Computed values

HSE06 run on Bi4RhGe5O18 [P1] finished: theoretical smallest valence-to-conduction band separation at the same k-point = 2.44 eV
r²SCAN run on Cs2AgVS4 [Fddd] finished: atomic volume = 31.6 Å³/atom; vs measured: volume 30.87 Å³/atom (diffraction)
HSE06 run on MoN4Sc3 [I-43m] finished: theoretical band gap E_g = 1.57 eV
r²SCAN run on As2FeV(011) surface [Pmc2_1] finished: r2SCAN-calculated hydrogen adsorption energy ΔE_H = -0.59 eV, OH adsorption energy (r2SCAN) = -1.775 eV, ΔE(H*) − ΔE(OH*) computed with r2SCAN = 1.19 eV